DFT results

indium(II) telluride (InTe) [R3m, #160], two-dimensional crystal, 3-layer stack / HSE06 (remark: doubtful) / electron affinity: 3.9 eV
hexagonal diamond elemental silicon(10-10) slab, H-terminated 13.3 Å slab / PBE0@PBE (remark: doubtful: differences from other cells or methods may come from unequal k-meshes, smearings or other settings) / electron affinity: 3.2 eV
monoclinic gallia(100) slab, 6.0-Å-thick slab / RPBE / electron affinity: 4.7 eV; vs experiment: electron affinity 4 eV (single crystal, (100) face, photoemission spectroscopy)
KYF4 [R-3m], (11-20) surface, 7.9 Å film / HSE06@PBE / electron affinity: 0.9 eV
InGaPAs [R3m], (11-20) surface, 8.3 Å film / PBE / electron affinity: 3.9 eV
indium(II) sulfide (InS) [C2/m, #12], two-dimensional crystal, 2-layer stack / r2SCAN+D4 / electron affinity: 3.7 eV
SnGeO4(010) slab [Pmn2_1, #31], 9.3-Å-thick slab / HSE06@PBE / electron affinity: 6.5 eV
MgZnO2(11-20) slab [P3m1, #156], 4.9-Å-thick slab / PBE / electron affinity: 3.5 eV